trigonal CsLi17Nb18O36 in No. 147; DFT (r2SCAN); modulus of rigidity (G) 89 GPa; Young's modulus of elasticity 218 GPa
ScGeV2N2 in P63/mmc; DFT (r2SCAN); bulk modulus B 169 GPa
rhombohedral Li2CdAs4O12 in No. 148, H_i; the study of a defect in DD-RSH-CAM (with r²SCAN+rVV10's lattice and size correction); DD-RSH-CAM donor level of H_i below the conduction band minimum 1.19 eV; E_A − E_VBM of the defect (DD-RSH-CAM) 5.89 eV; distance of the deepest charge transition level from the closer band edge, calculated with DD-RSH-CAM 1.19 eV; H⁺ interstitial formation energy for E_F at the top of the valence band (DD-RSH-CAM, chemical potential set by H2 gas) -3.91 eV
cubic ZrRe24Ga4 in No. 217, face: (1 0 0); a learned potential, on slabs that it relaxed and DFT didn't; Wulff-averaged surface energy from slabs optimized by a machine learning interatomic potential without DFT relaxation 3.24 J m-2; area fraction of the dominant facet family in the Wulff shape (MLIP-relaxed slabs, no DFT relaxation) 45 %; flatness of the Wulff construction from slabs optimized with a machine-learned interatomic potential and not with DFT 1; elongation of the Wulff polyhedron based on surface slabs relaxed by a machine-learned force field instead of DFT 1; sphericity of the equilibrium crystal shape from slabs relaxed with a machine-learning potential rather than DFT 0.96; proportion of the equilibrium habit covered by {100} faces, based on MLP-relaxed slabs without DFT re-relaxation 45 %
orthorhombic CaMg2Cd6 in No. 71; r²SCAN+rVV10; cell volume per atom 22.7 A^3/atom
triclinic GdSi23O47F in No. 1; DFT (r2SCAN); density 2.79 g/cm3; decomposition energy (negative if stable) 41 meV per atom; atomisation energy per atom 6.44 eV per atom
Mg3V2O5 in C2/m, neutral V vacancy, V-rich; r²SCAN+U; E_form 1.06 eV
orthorhombic BaNdFeO4(013) surface in No. 62; r²SCAN+U; surface formation energy 1.11 J m-2
orthorhombic Sb(TeO3)Cl in No. 62; r²SCAN+D4; magnetic moment 0.00 Bohr magnetons per atom
orthorhombic Na4Zn3S5 in No. 62; DFT (r2SCAN); magnetic moment 0.00 Bohr magnetons per atom
orthorhombic CuTa2S4 in No. 31; DFT (r2SCAN); bulk modulus B 96 GPa
tetragonal CaSnF6 in No. 132; r²SCAN+rVV10; interband spacing to the next-higher band at the electron band edge 1.16 eV; minimum splitting between the top two valence bands near the VBM 0.00 eV; effective hole mass m_h* along the direction of smallest mass 1.67 m0; largest principal effective mass of holes 9.88 m0; absolute VBM offset between spin channels 0.00 eV; energy separation between the highest and second-highest valence bands at the VBM k-point 0.05 eV
tetragonal vanadium dioxide chloride (VO2Cl) in No. 85; r²SCAN+rVV10; cell volume per atom 17.4 A^3/atom
orthorhombic GaAlN2(010) surface in No. 26; DFT (r2SCAN); surface formation energy 1.93 J m-2
tetragonal Sr2PdSe in No. 141; DFT (r2SCAN); modulus of rigidity (G) 23 GPa; Young's modulus of elasticity 59 GPa
orthorhombic InGaI4 in No. 52; hybrid DFT (HSE06); calculated direct gap E_g^dir 2.34 eV; calculated band gap with SOC 2.29 eV
orthorhombic CsInH4(211) surface in No. 62; DFT (r2SCAN); surface formation energy 0.12 J m-2
triclinic Co5Sn11Ru3Te13 in No. 2; DFT (r2SCAN); cell volume per atom 24.6 A^3/atom
orthorhombic Cs2Cd3Te4 in No. 72; r²SCAN+rVV10; magnetic moment 0.00 Bohr magnetons per atom
monoclinic CuGeAsTe in No. 12; DFT (r2SCAN); E_form -0.04 eV per atom
monoclinic CsBaBi2Nb3O12 in No. 8; DFT (r2SCAN); magnetic moment 0.00 Bohr magnetons per atom
Zr8N9 in P-3m1, (0001) surface; DFT (r2SCAN) (remark: on (0001), O next to Zr, H to N); r2SCAN energy of H2O fragments coadsorbed on neighboring sites -1.22 eV
orthorhombic HfTa2Fe2CuInSb2(011) surface in No. 44, without spin polarization; DFT (r2SCAN) (remark: may be polar); surface formation energy 2.12 J m-2
orthorhombic Ca2Rh2Hg in No. 71; DFT (r2SCAN); E_form -0.46 eV per atom
C15 ZrMo2 in Fd-3m; DFT (r2SCAN); modulus of rigidity (G) 60 GPa; Young's modulus of elasticity 165 GPa; vs lab value: shear modulus 66.1 GPa (longitudinal and transverse sound velocities)
Sn2Nb2O7 in C2/c; DFT (r2SCAN); bulk modulus B 37 GPa
tetragonal Pb19SnO20 in No. 75; DFT (r2SCAN); E_form -1.25 eV per atom
monoclinic Sc4Hf4C7 in No. 10; DFT (r2SCAN); bulk modulus B 170 GPa
tetragonal TaMoC(110) surface in No. 129, slab: large; RPBE; ΔE_H (RPBE) -0.75 eV; ΔE_S (RPBE) -2.85 eV; hydrogen adsorption energy minus sulfur adsorption energy calculated with the RPBE functional 2.09 eV
monoclinic YBi2ScO8 in No. 15; r²SCAN+rVV10; magnetic moment 0.00 Bohr magnetons per atom
triclinic NaGdZn6Ni12O32 in No. 1; r²SCAN+U; cell volume per atom 10.0 A^3/atom
rhombohedral Y2Mg2Si2Te in No. 166; r²SCAN+rVV10; bulk modulus B 64 GPa